First-principles data

crystal  symmetry  case  experiment  functional  calculated E_gap [eV]
SnVS2Se2  P-6m2, #187  -  -  rVV10  0.00
B20 RuGe  P213, #198  -0.75% uniaxial strain along [001]  unstrained RuGe (B20 cubic, P213): band gap 0.15 eV (ceramic, electrical resistivity)  PBEsol+DMFT  0.00
Cs2CuAuCl2Br4  I4/mmm, #139  -  -  PBE0  1.92
Cs2AgRhCl6  Fm-3m, #225  -  -  r²SCAN  0.99
MgTiPd4  Cmmm  -  -  r²SCAN  0.00
PtSbS  P213, #198  at 2 GPa  PtSbS (P213) at ambient pressure: band gap 0 eV (a metal, no gap)  HSE  0.00
Pb3SiC  Cm  -  -  GGA-PBEsol  0.00
Ca3GeO5  P-43m  -  -  HSE  4.06